Simulation summary

crystal; space group; case; theory; remark; V/N [Å3/atom]; experiment
CaZnSi; P-6m2; -; MACE-MPA-0 (machine-learned potential); -; 22; -
Cd3SbBr3; Pm; -; MS-PBEl; -; 39; -
RbNiO6I; P312; -; PBEsol+U; -; 15; -
SnS; P-6m2; -; HSE; -; 24; SnS (Pnma): volume = 24.31 Å³/atom (diffraction)
C12H12N2S2; P-1; at 3 GPa; SevenNet-l3i5+D3(BJ) (machine-learned potential); -; 9; -
L12 FePd3; Pm-3m; at 7.5 GPa; HSEsol; -; 14; -
Sn3Se2Te4; P-6m2; -; rVV10; -; 32; -
Na2MnSnTe4; P-4; -; PET-OMat-S+D3(BJ) (machine-learned potential); doubtful: it relaxed to a cell whose proportions differ from the given one's by over 8%; 33; -